First-principles data

When LaScTe₃ (space group Pnma) is calculated with HSE06 hybrid DFT, the calculated least direct gap is 1.42 eV, the calculated band gap with spin-orbit coupling is 1.13 eV and the calculated least direct gap with spin-orbit coupling is 1.13 eV. We ran r²SCAN+rVV10 on dichloroquinacridone (C₂₀H₁₀Cl₂N₂O₂) (space group P-1) and found that its calculated least direct gap is 1.62 eV. When C₆H₁₁BrO₂ (space group P2₁/c) is calculated with HSE06 hybrid DFT, the calculated least direct gap is 6.54 eV and the calculated band gap with spin-orbit coupling is 6.40 eV. We ran HSE06 hybrid DFT on CaP₄ (space group P2₁/c) and found that its calculated least direct gap is 1.71 eV and its calculated band gap with spin-orbit coupling is 1.08 eV. We ran HSE06 hybrid DFT on RbYVCl₆ (space group P-31c) and found that its calculated least direct gap is 4.32 eV. When Cr2TiO5 (space group Cmcm) is calculated with GW (G0W0 from r²SCAN), the calculated least direct gap is 2.55 eV, the calculated band gap with spin-orbit coupling is 2.52 eV, the distance between the two spins' valence tops is 2.53 eV, the distance between the two spins' conduction bottoms is 0.03 eV, the quasiparticle weight at valence top is 0.71 and the quasiparticle weight at conduction bottom is 0.70. When (HCl)₂(Cl₂) (space group Cm) is calculated with HSE06 hybrid DFT, the calculated least direct gap is 4.28 eV and the calculated band gap with spin-orbit coupling is 4.17 eV. When CuCoO₂ delafossite is calculated with HSE06 hybrid DFT, the calculated least direct gap is 3.21 eV and the calculated band gap with spin-orbit coupling is 2.42 eV. We ran HSE06 hybrid DFT on C15H14N2OS2 (space group P-1) and found that its calculated least direct gap is 2.95 eV and its calculated band gap with spin-orbit coupling is 2.95 eV. We ran HSE06 hybrid DFT on rhombohedral acetamide (C₂H₅NO) and found that its calculated least direct gap is 6.61 eV and its calculated band gap with spin-orbit coupling is 6.61 eV. When KNF5 (space group C2/m) is calculated with HSE06 hybrid DFT, the calculated least direct gap is 4.42 eV. When RbYTiS₄ (space group P2₁/m) is calculated with HSE06 hybrid DFT, the calculated least direct gap is 3.06 eV and the calculated band gap with spin-orbit coupling is 3.04 eV. When YBiO₃ (space group Pnma) is calculated with GW (G0W0 from r²SCAN), the calculated least direct gap is 4.42 eV, the quasiparticle weight at valence top is 0.77, the quasiparticle weight at conduction bottom is 0.82, the calculated band gap with spin-orbit coupling is 4.02 eV and the calculated least direct gap with spin-orbit coupling is 4.02 eV. Experimentally, YBiO3 (defective fluorite-type cubic, Fm-3m) has a smallest direct gap of 3.6 eV (film, spectroscopic ellipsometry and optical transmission). When Lu₂Cu₂O₂SeS (space group P4mm) is calculated with HSE06 hybrid DFT, the calculated least direct gap is 2.35 eV and the calculated band gap with spin-orbit coupling is 2.29 eV. When BaLuSi4N7 (space group P63mc) is calculated with HSE06 hybrid DFT, the calculated least direct gap is 4.43 eV and the calculated band gap with spin-orbit coupling is 4.24 eV. We ran HSE06 hybrid DFT on Rb₃CuPd₂F₉ (space group C2/m) and found that its calculated least direct gap is 3.13 eV. We ran HSE06 hybrid DFT on Tl₃Sc₂UTe₆ (space group C2/m) and found that its calculated least direct gap is 0.85 eV. We ran HSE06 hybrid DFT on Rb₃Li₂PbCl₉ (space group P-3m1) and found that its calculated least direct gap is 1.50 eV, its calculated band gap with spin-orbit coupling is 1.51 eV and its calculated least direct gap with spin-orbit coupling is 1.53 eV. When Na₂Ce₂USe₆ (space group C2/m) is calculated with HSE06 hybrid DFT, the calculated least direct gap is 2.57 eV. When NaSrAlH₆ (space group F-43m) is calculated with HSE06 hybrid DFT, the calculated least direct gap is 3.62 eV and the calculated band gap with spin-orbit coupling is 3.62 eV. When KIn2NpCl6 (space group R3) is calculated with HSE06 hybrid DFT, the calculated least direct gap is 3.60 eV. We ran HSE06 hybrid DFT on KLi(NH₂)₂ (space group Pnma) and found that its calculated least direct gap is 4.14 eV and its calculated band gap with spin-orbit coupling is 4.14 eV. We ran HSE06 hybrid DFT on Sr2Sc2O5 (space group P4/mmm) and found that its calculated least direct gap is 3.50 eV and its calculated band gap with spin-orbit coupling is 3.50 eV. We ran HSE06 hybrid DFT on KTlCdCl₆ (space group P312) and found that its calculated least direct gap is 3.69 eV, its calculated band gap with spin-orbit coupling is 3.61 eV and its calculated least direct gap with spin-orbit coupling is 3.67 eV.